L21 TmAg2In by PBE+U => density of states within about 0.2 eV of the Fermi level 2.341 states/eV per atom, mean Fermi velocity 1.510 10⁵ m/s, spin polarisation near the Fermi level -80.88 %, largest spin moment on one atom 1.362 μB
B2 CuZn by PET-OMAD-S (machine-learned potential) => volume 12 Å³/atom; vs experiment: volume 12.77 Å³/atom (diffraction)